r2SCAN gives NbPb8Se in P3m1, #156 a mass per unit volume of 10.61 g cm⁻³, an energy above the convex hull of competing phases of 50 meV per atom, an atomization energy per atom of 3.28 eV/atom and a total DOS at the Fermi energy of 0.49 per eV per atom.

r2SCAN predicts that KRh(CN)2 in Amm2, #38 has an energy above the convex hull of competing phases of 12 meV per atom.

r2SCAN+U gives NiWO4 in I41md a volume per atom of 11 Å³ per atom. Measurements on NiWO4 (P2/c) find a volume of 10.65 Å³/atom (diffraction).

r2SCAN predicts that EuAcO3 in Pnma, #62 has a total magnetic moment per atom of 1.2 μB/atom.

r2SCAN gives LiZrIrSn in F-43m, #216 a volume per atom of 18 Å³ per atom.

r2SCAN gives ZrTaN3 in R-3 a mass per unit volume of 8.56 g cm⁻³ and an atomization energy per atom of 7.07 eV/atom.

r2SCAN+rVV10 gives NaIn4Br5 in Cmcm a total magnetic moment per atom of 0.0 μB/atom.

r2SCAN predicts that Ag5Cd2O6 in P-31m, #162 has a volume per atom of 15 Å³ per atom.